First-principles data

Task: estimate the r2SCAN result for CaNiGeH [P4/nmm] (under biaxial strain of +0.5% in the (100) plane).
Answer: density of states within about 0.2 eV of the Fermi level 0.333 states/eV per atom

Q: What does r2SCAN give for tetragonal monostrontium ruthenate [I4/mcm] (under biaxial strain of -3% in the (001) plane)?
A: The density of states within about 0.2 eV of the Fermi level is 0.253 states/eV per atom, the spin polarisation near the Fermi level is -82.68 %, the largest spin moment on one atom is 1.435 μB and the mean in-plane stress, positive in tension is -10.31 GPa.
In experiments on unstrained SrRuO3 (Pnma), the ordered moment is 1.4 μB (for Ru, neutron powder diffraction).

Task: estimate the revPBE result for NiFe [Pm-3m] (at a pressure of 2.5 GPa).
Answer: density of states within about 0.2 eV of the Fermi level 1.560 states/eV per atom, spin polarisation near the Fermi level -81.12 % and largest spin moment on one atom 2.824 μB
As measured, Fe0.5Ni0.5 (alloy, Fm-3m) at ambient pressure has an ordered moment of 2.6 μB (for Fe, neutron diffraction and magnetometry).

Q: What does PBEsol give for SnPtTe4 [P2/m]?
A: The density of states within about 0.2 eV of the Fermi level is 0.421 states/eV per atom.

Q: What does WC give for TaNbV3Mn [R3m] (under biaxial strain of +2% in the (0001) plane)?
A: The density of states within about 0.2 eV of the Fermi level is 0.539 states/eV per atom.

Q: What does LDA give for Cd3Al [P4/mmm] (lattice fixed to that of Ga3Al)?
A: The density of states within about 0.2 eV of the Fermi level is 0.350 states/eV per atom.

Task: estimate the r2SCAN result for Nb2MoSi6 [C222] (ε_biax = -2.25% in the (001) plane, all other strains zero).
Answer: density of states within about 0.2 eV of the Fermi level 0.330 states/eV per atom, energy relative to the unstrained cell 21.94 meV/atom and mean in-plane stress, positive in tension -11.41 GPa

Task: estimate the TPSS result for Cu2PdSn [P2_1/m] (under biaxial strain of -1% in the (001) plane).
Answer: density of states within about 0.2 eV of the Fermi level 0.360 states/eV per atom

Task: estimate the r²SCAN+D3(BJ) result for face-centered cubic elemental antimony.
Answer: density of states within about 0.2 eV of the Fermi level 0.669 states/eV per atom and mean Fermi velocity 14.52 10⁵ m/s

Q: What does revTPSS give for Cu3Co5 [Pmm2]?
A: The density of states within about 0.2 eV of the Fermi level is 0.783 states/eV per atom, the spin polarisation near the Fermi level is -57.36 % and the largest spin moment on one atom is 1.699 μB.

Task: estimate the PBEsol result for SnS2 [Fm-3m].
Answer: density of states within about 0.2 eV of the Fermi level 0.940 states/eV per atom

Task: estimate the PBE+D3(BJ) result for TiNbS4 [P3m1].
Answer: density of states within about 0.2 eV of the Fermi level 0.404 states/eV per atom